crystal & symmetry & system & method & remark & result & observed \\
\hline
trigonal CNSn$_{2}$Ti$_{4}$ & P$\bar{3}$m1 & - & PBEsol & - & formation energy per atom -1.04 eV per atom & - \\
Mo2S3Se & Pm & - & PBE+D3(BJ) & - & average Mo-site bond length (6 nearest neighbors) 2.432 Å & - \\
trigonal CGe$_{7}$ & P3m1 & - & r2SCAN & doubtful: it includes the strain energy of another functional's geometry & formation energy per atom 0.35 eV per atom & - \\
trigonal CdHg$_{2}$STe$_{2}$ & P3m1 & - & PBEsol & without LO-TO splitting & highest phonon wavenumber at q = 0 (without LO–TO splitting) 259 cm^-1 & - \\
Cd3STe2 & P3m1 & - & Stillinger-Weber (force field) & - & average volume per atom 30.7 Å³/atom & - \\
Ca2RuNbO6 & I4/m & - & SCAN & doubtful: it includes the strain energy of another functional's geometry & formation energy per atom -2.72 eV per atom & - \\
ScGe2TaO6 & Pmm2 & - & PBEsol & - & effective mass of electrons 0.54 m₀ & - \\
tetragonal O$_{3}$PbTi & P4mm & - & r2SCAN & - & average volume per atom 13.0 Å³/atom & volume 12.68 Å³/atom (298 K, diffraction) \\
delta-AuSn & P6$_{3}$/mmc & - & PBE+rVV10L & - & DOS within ~0.2 eV of E$_{F}$ 0.327 states/eV per atom; ⟨v$_{F}$⟩ 11.39 10⁵ m/s & - \\
Sn2AuIn & Fm-3m & - & PET-OMAD-S (machine-learned potential) & - & formation energy per atom 0.02 eV per atom & - \\
trigonal CoO$_{2}$Zn & P3m1 & (0001) in-plane biaxial strain of +0.75% & PBE & not the ground state & average volume per atom 12.2 Å³/atom & - \\
Ni2B & I4/mcm & - & LDA & - & theoretical energy band gap 0.00 eV & band gap 0 eV (metallic, no gap) \\